With revPBE+D3(BJ), we obtain for ordered Cs0.5Li0.5Cl (P4/nmm, no. 129) a volume per atom of 28.9 Å³/atom.
With MACE-MPA-0 (machine-learned potential), we obtain for KSbS2 (C2/c, no. 15) a volume per atom of 31.4 Å³/atom.
As measured, V (Im-3m) has a volume of 13.88 Å³/atom (diffraction). With DFT (r2SCAN), we obtain for V (Im-3m) a volume per atom of 13.3 Å³/atom.
With DFT-PBEsol, we obtain for VMoN2 (P-6m2) a volume per atom of 9.1 Å³/atom.
Calculations on BiSb5Te9 (Cm, no. 8) with PBE+D3(BJ) yield a volume per atom of 31.8 Å³/atom.
Measurements on Cu (Fm-3m) find a volume of 11.81 Å³/atom (diffraction). With EAM (force field), we obtain for hcp copper (P6_3/mmc, no. 194) a volume per atom of 11.8 Å³/atom.
With DFT-PBE, we obtain for Nb4W8TaMo (Amm2) a volume per atom of 16.7 Å³/atom.
As measured, Li2SiO3 (Cmc21) has a volume of 9.84 Å³/atom (diffraction). With PET-MAD-S 1.6 (machine-learned potential), we obtain for lithium metasilicate (Li2SiO3) (Cmc2_1, no. 36) a volume per atom of 9.7 Å³/atom.
Calculations on sodium iron arsenide (NaFeAs) (P4/nmm, no. 129) with DFT-PBEsol yield a volume per atom of 17.1 Å³/atom.
When MgWO4 (P2/c) is measured, the volume is 11.00 Å³/atom (diffraction). With DFT (r2SCAN), we obtain for wolframite-type magnesium tungstate a volume per atom of 10.9 Å³/atom.
As measured, InAs (F-43m) has a volume of 27.79 Å³/atom (diffraction). Calculations on InAs (I-4m2) with DFT-PBE yield a volume per atom of 23.5 Å³/atom.
Measurements on HfSiO4 (I41/amd) find a volume of 10.73 Å³/atom (diffraction). With MACE-MPA-0+D3(BJ) (machine-learned potential), we obtain for HfSiO4 (Pmn21) a volume per atom of 10.1 Å³/atom.
Calculations on Sn2PbSeTe2 (P3m1, no. 156) with DFT-PBEsol yield a volume per atom of 30.2 Å³/atom.
With GFN1-xTB (tight binding), we obtain for ordered Sn0.125Si0.375Ge0.5 (P-43m, no. 215) a volume per atom of 24.1 Å³/atom.
As measured, MoN (P63mc) has a volume of 10.01 Å³/atom (diffraction). Calculations on NiAs-type molybdenum mononitride with DFT-PBEsol yield a volume per atom of 9.8 Å³/atom.
Experimentally, BN (F-43m) has a volume of 5.91 Å³/atom (diffraction). With GFN1-xTB (tight binding), we obtain for boron nitride (BN) (F-43m, no. 216) a volume per atom of 5.9 Å³/atom.
Calculations on HfSi2O6 (C2, no. 5) with MACE-MPA-0 (machine-learned potential) yield a volume per atom of 16.4 Å³/atom.
Calculations on C11b Cr2Al with DFT-PBE yield a volume per atom of 12.6 Å³/atom.
When Mg3Au (P63/mmc) is measured, the volume is 19.72 Å³/atom (diffraction). With EAM (force field), we obtain for Mg3Au (P63/mmc) a volume per atom of 22.7 Å³/atom.
Calculations on ordered K1.5Rb0.5FCl (Pm, no. 6) with DFT-PBE yield a volume per atom of 29.3 Å³/atom.
With BLYP+D3, we obtain for Mg3ZnS2O2 (Cmmm) a volume per atom of 14.4 Å³/atom.
In the lab, SrAgAs (P63/mmc) shows a volume of 24.55 Å³/atom (diffraction). With DFT (LDA), we obtain for SrAgAs (P63/mmc) a volume per atom of 23.3 Å³/atom.
Experimentally, Zr3Al (Pm-3m) has a volume of 21.18 Å³/atom (diffraction). Calculations on Zr3Al (Pm-3m, no. 221) with DFT-PBE yield a volume per atom of 21.0 Å³/atom.
Measurements on HfO2 (P21/c) find a volume of 11.53 Å³/atom (diffraction). With SevenNet-0 (machine-learned potential), we obtain for tetragonal hafnia a volume per atom of 11.3 Å³/atom.
Calculations on ordered Ba0.5Sr0.5Hf0.5Zr0.5O3 (I-4, no. 82) with MACE-MPA-0+D3(BJ) (machine-learned potential) yield a volume per atom of 14.4 Å³/atom.
Experimentally, Mg (P63/mmc) has a volume of 23.79 Å³/atom (diffraction). With DFT (r2SCAN), we obtain for hcp Mg (P63/mmc) a volume per atom of 22.6 Å³/atom.
Calculations on Sc2Al3InN6 (P1, no. 1) with DFT-PBE yield a volume per atom of 12.7 Å³/atom.
Calculations on Ni2CuAl3 (Cmmm) with MACE-MPA-0 (machine-learned potential) yield a volume per atom of 12.3 Å³/atom.
Calculations on MgRhNi2C (P4/mmm, no. 123) with PET-OMat-S (machine-learned potential) yield a volume per atom of 11.8 Å³/atom.
Experiment gives Sr (Fm-3m) a volume of 56.32 Å³/atom (diffraction). Calculations on face-centered cubic strontium with DFT-PBE yield a volume per atom of 54.7 Å³/atom.
With DFT-PBE, we obtain for ordered In0.75Ga0.25As0.5Sb0.5 (Cm, no. 8) a volume per atom of 31.2 Å³/atom.
With DFT-PBEsol, we obtain for InAl2GaAs2Sb2 (Pm) a volume per atom of 27.1 Å³/atom.